Computed values

| Crystal | Symmetry | Theory | Remark | Calculated band gap [eV] | experiment |
|---|---|---|---|---|---|
| Cs1 Cu1 S2 Te1 Zr1 | Cmcm | r²SCAN+rVV10 | - | 0.00 | - |
| C13H16I2N4O | P-1 | HSE06 hybrid DFT | - | 2.75 | - |
| LaTiNbO6 | C2 | HSE06 hybrid DFT | - | 4.92 | - |
| Rh4 Sc2 Sn1 Zn1 | R-3m | HSE06 hybrid DFT | - | 0.00 | - |
| Dy4Zn5Ge6 | Cmc21 | r2SCAN meta-GGA | 4f levels left out | 0.00 | - |
| Ge1 Sn2 Te3 | P-3m1 | HSE06 hybrid DFT | - | 0.28 | - |
| C24H27NO6 | P1 | HSE06 hybrid DFT | - | 3.61 | - |
| Cs1 F3 K1 | P21/m | HSE06 hybrid DFT | - | 3.24 | - |
| K3 Pm3 S8 U1 | R-3m | HSE06 hybrid DFT | 4f levels left out | 2.64 | - |
| KNa2NiO2 | P21/c | HSE06 hybrid DFT | - | 3.12 | - |
| Se4 Si1 Sn2 | P21/m | HSE06 hybrid DFT | - | 1.33 | - |
| Y3O2N | Pnma | HSE06 hybrid DFT | - | 0.00 | - |
| Mn2 Tm1 | P63/mmc | r2SCAN meta-GGA | 4f levels left out | 0.00 | - |
| Br5 Hg2 Tl1 | Cmcm | r²SCAN+rVV10 | - | 2.27 | - |
| C16H20N2O2 | P1 | HSE06 hybrid DFT | - | 5.44 | - |
| BaCaPCl | R3m | HSE06 hybrid DFT | - | 2.00 | - |
| Li4Th3Si4 | Immm | HSE06 hybrid DFT | - | 0.00 | - |
| B1 P1 S4 | I222 | GW (G0W0 from r²SCAN) | - | 3.94 | B1 P1 S4 (alloy, Ibam): band gap = 3.3 eV (UV-vis-NIR spectroscopy) |
| SrCu3Sn4O12 | Im-3 | HSE06 hybrid DFT | - | 3.08 | - |
| Al1 Ge3 Hf2 | Amm2 | r2SCAN meta-GGA | - | 0.00 | - |
| O9 Rh2 Sr3 | R-3c | HSE06 hybrid DFT | - | 2.08 | - |
| Ag1 Cl6 Gd1 Rb2 | Fm-3m | HSE06 hybrid DFT | - | 4.99 | - |
| Mg1 Ni5 | Cmmm | r2SCAN meta-GGA | - | 0.00 | - |
| Mg3 S2 Se1 | Immm | HSE06 hybrid DFT | - | 3.22 | - |
| Al3 Cu2 Pd1 Zr3 | P-62m | r2SCAN meta-GGA | - | 0.00 | - |
| La1 Rb1 Se4 Si1 | P21 | r²SCAN+rVV10 | - | 2.60 | - |
| Tl2CuAsO4 | P21 | HSE06 hybrid DFT | - | 2.88 | - |
| Bi1 In1 Rb2 Te4 | I-42m | HSE06 hybrid DFT | - | 1.05 | - |
| O13 Re2 S2 | Pbcm | r²SCAN+rVV10 | - | 2.60 | - |
| Zr2TiS4 | C2/m | r2SCAN meta-GGA | - | 0.00 | - |
| Ba1 F8 Li1 Np1 | I-4 | HSE06 hybrid DFT | - | 3.08 | - |
| Na2 O6 Os1 Ru1 | P21/c | HSE06 hybrid DFT | - | 0.87 | - |